DFT results

TiTaCo2Si2 (Pmn2_1) was studied in DFT-PBEsol, where its density of electronic states g(E) within roughly 0.4 eV on either side of the Fermi level equals 0.643 states/eV per atom.
LaOs3Si2 (P6/mmm) (uniaxial strain ε = +1% along [11-20]) was studied in PET-OMat-S (machine-learned potential), where its mean atomic volume equals 17.1 Å³ per atom.
Within DFT (r2SCAN), ω-titanium (biaxial ε_∥ = +3%, (10-10) plane) (remark: without LO-TO splitting) is found to have an ω_max(Γ) of 220 cm-1.
Within PBE+U, Tl2VF5 (Cmcm) is found to have a net magnetic moment μ of 0.00 Bohr magnetons per atom.
trigonal tellurium (uniaxial strain ε = -1.5% along [11-20]) was studied in PET-OMAD-S (machine-learned potential), where its mean atomic volume equals 31.6 Å³ per atom. Experiment gives unstrained Te (P3121) a volume of 33.94 Å³/atom (diffraction).
Within HSEsol, alpha-cristobalite silicon dioxide (P4_32_12) (under 5 GPa) is found to have a computed lowest direct bandgap of 7.551 eV. In the lab, SiO2 (P42/mnm) at ambient pressure shows an optical gap of 8.75 eV (single crystal, 290 K, optical absorption threshold).
Within DFT-PBEsol, L11 NiCu (R-3m) is found to have a unit-cell parameter a of 2.476 Å, a unit-cell parameter c of 12.24 Å, a density ρ of 9.374 g/cm^3 and an avg. NN distance r_NN of 2.476 Å.
In2Ga2P3Sb (Amm2) (-2.4% uniaxial strain along [100], other dimensions held) was studied in MACE-MPA-0 (machine-learned potential), where its E_strain equals 5.016 meV/atom and its σ (uniaxial, tension positive) equals -2.638 GPa.
Li3AuBr4 (I4/mmm) was studied in DFT-PBE, where its elastic stiffness constant C33 equals 37.29 GPa, its elastic stiffness constant C44 equals 11.47 GPa, its VRH Poisson's ratio equals 0.319, its v_L (polycrystal) equals 3.081 km/s, its aggregate shear-wave velocity V_S equals 1.590 km/s and its elastic-constant Debye temperature T_D equals 186.7 K.
C40 vanadium disilicide was studied in DFT-PBEsol, where its mean atomic volume equals 12.5 Å³ per atom. Measurements on it find a volume of 12.82 Å³/atom (diffraction).
Within DFT-PBE, LiMg2 (P6_3/mmc) (uniaxial strain ε = -1% along [0001]) is found to have an E_strain of 0.515 meV/atom and a σ (uniaxial, tension positive) of -0.606 GPa.
Within DFT-PBEsol, CaMgS2 (R-3m) (lattice fixed to that of SrMgS2) is found to have a bulk modulus of 46 GPa.